DFT results

Compound & Space group & Case & observed & Functional & Remark & E$_{vac}$ − E$_{CBM}$ [eV] \\
\hline
LaBiAl$_{2}$O$_{6}$(100) slab & I$\bar{4}$2m, No. 121 & 10.7 Å thick film & - & LDA & - & 4.1 \\
Al$_{3}$As$_{2}$Sb(100) slab & Imm2, No. 44 & 6.2 Å thick film & - & PBE & - & 4.9 \\
As2Te3 & C2/m & sheet, 3 layers & - & r2SCAN+rVV10 & - & 4.3 \\
Hg$_{5}$STe$_{4}$(100) slab & Imm2, No. 44 & 4.5 Å thick film & - & PBEsol & - & 3.8 \\
Bi2Te3 & R-3m & sheet, 3 layers & Bi2Te3 (R-3m): electron affinity 5.2 eV & HSE06+D3(BJ) & - & 4.4 \\
In$_{5}$GaP$_{6}$(10$\bar{1}$0) slab & P31m, No. 157 & 6.2 Å thick film & - & PBE & - & 4.2 \\
K$_{4}$BePAs(11$\bar{2}$0) slab & R3m, No. 160 & 11.3 Å thick film & - & PBE & - & 2.1 \\
AlB$_{2}$P$_{2}$As(11$\bar{2}$0) slab & P3m1, No. 156 & 8.7 Å thick film & - & r2SCAN+D3(BJ) & - & 4.6 \\
In$_{2}$AlN$_{3}$(010) slab & Imm2, No. 44 & 20.3 Å thick film & - & HSE06@PBE & - & 4.4 \\
β-TaNO & P21/c & (001) surface, 10.3 Å film & - & vdW-DF-C09 & - & 5.1 \\
kawazulite (Bi$_{2}$Te$_{2}$Se) & - & 2D form, 3 layers thick & - & PBE+D3(BJ) & - & 4.6 \\
Na$_{2}$Te(111) slab & Fm$\bar{3}$m, No. 225 & 12.3 Å thick film & - & LDA & - & 2.2 \\
LiBiCl$_{4}$ & C2/m, No. 12 & 2D form, layer number N = 1 & - & r2SCAN+D3(BJ) & - & 4.4 \\
Al$_{2}$CTe(11$\bar{2}$0) slab & R3m, No. 160 & 9.0 Å thick film & - & PBEsol & - & 4.0 \\
Sc3In2N5 & - & (100) film, about 9 Å thick ({211} on the underlying cubic axes), with Al for the outermost Sc & - & PBEsol & - & 4.4 \\
AlP & - & sheet & - & PBEsol & - & 3.1 \\
1T-HfS$_{2}$ & - & 2D form, 3 layers thick & - & optB88-vdW & - & 5.4 \\
InGaS$_{2}$ & R3m, No. 160 & 2D form, layer number N = 1 & - & HSE06@PBE & doubtful & 4.3 \\
t-ZrO$_{2}$(100) slab & - & 9.0 Å thick film & ZrO2 (phase not stated): electron affinity 2.5 eV & HSE06@PBE & - & 1.4 \\
MgCdTe$_{2}$(11$\bar{2}$0) slab & R3m, No. 160 & 7.0 Å thick film & - & HSE06 & - & 3.4 \\
wurtzite ZnS(10$\bar{1}$0) slab & P6$_{3}$mc, No. 186 & 13.1 Å thick film & ZnS (cubic, F-43m): electron affinity 3.9 eV (298 K) & HSE06@PBE & - & 3.4 \\
corundum-type In$_{2}$O$_{3}$(0001) slab & - & 4.8 Å thick film & In2O3 (Ia-3): electron affinity 4.5 eV & PBEsol & - & 4.4 \\
LiSbF2Br2 & Pmn21 & (100) surface, 5.9 Å film & - & PBEsol & - & 3.8 \\
Li3AlGa2S3Se3 & Cm & (010) surface, 5.5 Å film & - & LDA & - & 3.8 \\
W$_{4}$S$_{3}$O$_{5}$ & - & neutral V$_{\mathrm{S}}$ (site 1 of 2) in a sheet, 36-atom supercell & - & PBEsol0 & doubtful & 3.9 \\
CdGa$_{4}$As$_{4}$S(11$\bar{2}$0) slab & R3m, No. 160 & 8.0 Å thick film & - & r2SCAN & - & 3.8 \\
antifluorite Li$_{2}$Te(111) slab & - & 14.9 Å thick film & - & PBEsol & - & 1.9 \\
epsilon-InSe & - & 2D form, 2 layers thick & InSe (layered, R3m): electron affinity 4.45 eV (few layers) & HSE06@PBE & - & 4.4 \\
InN & - & (110) film, about 11 Å thick, with Sc for the outermost In & - & PBE & - & 2.8 \\
YAlO$_{3}$(11$\bar{2}$0) slab & R$\bar{3}$c, No. 167 & 8.0 Å thick film & - & PBEsol & - & 2.5 \\
TlVO$_{3}$(010) slab & Pbcm, No. 57 & 16.4 Å thick film & - & PBEsol & - & 4.3 \\
Sb$_{2}$Se$_{3}$ & - & 2D form & - & HSE06+D3(BJ) & - & 4.7 \\